OFR2 predicts that MoWNi6 in P4/mmm, No. 123 (m/n superlattice, m = 1, n = 1) has a cell volume per atom of 12 Å³/atom. DFT (r2SCAN) predicts that YSn in Cmcm, No. 63 has a cell volume per atom of 28 Å³/atom. TM gives Ti4InPb in C2/m, No. 12 (m/n superlattice, m = 2, n = 2) a density of electronic states g(E) within roughly 0.4 eV on either side of the Fermi level of 1.072 states/eV per atom. hybrid DFT (HSE06) predicts that Ca2Eu2As2O in Cmm2, No. 35 (m/n superlattice, m = 2, n = 2) (remark: doubtful) has a computed energy gap of 0.8 eV. rVV10 gives HfTaTeSSe2 in Pm, No. 6 (m/n superlattice, m = 1, n = 1) a formation energy per atom of -0.9 eV/atom. PET-MAD-S 1.6 (machine-learned potential) predicts that B2 IrAl has a formation energy per atom of -1.0 eV/atom. When it is measured, the formation enthalpy is -0.9613 eV/atom (powder, direct synthesis calorimetry). DFT-PBEsol gives AuAlZn in P4/nmm, No. 129 (m/n superlattice, m = 3, n = 3) a computed energy gap of 0.0 eV. DFT-PBEsol gives PdAuIn3 in P2/m, No. 10 (m/n superlattice, m = 1, n = 1) a formation energy per atom of -0.3 eV/atom. DFT (r2SCAN) gives TaTiNb4Mo6 in Cmmm, No. 65 (m/n superlattice, m = 2, n = 2) a density of electronic states g(E) within roughly 0.4 eV on either side of the Fermi level of 0.871 states/eV per atom. MS2 gives Cd2In2BiSbSe2 in Pm, No. 6 (m/n superlattice, m = 1, n = 1) (remark: doubtful: it includes the strain energy of another functional's geometry) a formation energy per atom of -0.3 eV/atom. BLYP+U+SOC predicts that AmI3 in P6_3/m, No. 176 has a maximum spin magnetic moment on a single atom of 5.646 μB and a maximum absolute site-resolved orbital moment m_orb of 2.278 μB. vdW-DF2 predicts that Mg4PdPtCu6 in R-3m, No. 166 (m/n superlattice, m = 2, n = 2) has a density of electronic states g(E) within roughly 0.4 eV on either side of the Fermi level of 0.311 states/eV per atom. PET-OMat-S (machine-learned potential) predicts that LuScNAs in P2_1/m, No. 11 (m/n superlattice, m = 2, n = 2) has a cell volume per atom of 17 Å³/atom. DFT-PBEsol predicts that BaLaNO in R3m, No. 160 has a formation energy per atom of -2.0 eV/atom. hybrid DFT (HSE06) predicts that K2CAs2 in C2/m, No. 12 has a cell volume per atom of 32 Å³/atom. DFT-PBEsol gives Au4In4BiSb in P-3m1, No. 164 (m/n superlattice, m = 1, n = 1) a density of electronic states g(E) within roughly 0.4 eV on either side of the Fermi level of 0.406 states/eV per atom. DFT (r2SCAN) gives Ba2Ir3Pt in R-3m an elastic Debye temperature θ_D of 217.6 K. WC gives ZrS in P63/mmc a density of electronic states g(E) within roughly 0.4 eV on either side of the Fermi level of 0.411 states/eV per atom. MS-B86bl predicts that Ta6RhSb in Pm-3 (1 + 1 superlattice) (remark: doubtful: it includes the strain energy of another functional's geometry) has a formation energy per atom of -0.2 eV/atom. r2SCAN+rVV10 gives Sn2SeS in P-1 (4 + 4 superlattice) a computed energy gap of 0.4 eV. DFT-PBEsol gives Th2CuAgAsPO2 in Pm, No. 6 (m/n superlattice, m = 2, n = 2) an optical reflectivity at a wavelength of 589 nm of 45.58 %, a 589 nm refractive index of 4.562, an Im(ñ) at 589 nm of 1.612, a 193 nm refractive index of 2.205 and an Im(ñ) at 193 nm of 1.863. hybrid DFT (HSE06) predicts that B2AsP in P-4m2 (1 + 1 superlattice) has a density of 4.230 g/cc, a mean nearest-neighbour distance of 1.994 Å, a cell parameter a of 3.282 Å, a c-axis lattice parameter of 4.648 Å, an average distance from P to its 4 nearest neighbors of 1.977 Å and an average distance from As to its 4 nearest neighbors of 2.045 Å. HISS gives CoPdGe2 in Pmc2_1, No. 26 (m/n superlattice, m = 1, n = 1) a density of electronic states g(E) within roughly 0.4 eV on either side of the Fermi level of 0.146 states/eV per atom. DFT (r2SCAN) gives MgCu2SnSe2S2 in P222, No. 16 (m/n superlattice, m = 2, n = 2) an onset of the high-absorption region (α ≥ 10/μm) of 1.351 eV, an optical reflectivity at a wavelength of 589 nm of 22.81 %, a 589 nm refractive index of 2.639, an Im(ñ) at 589 nm of 0.658, a 193 nm refractive index of 2.508 and an Im(ñ) at 193 nm of 1.561.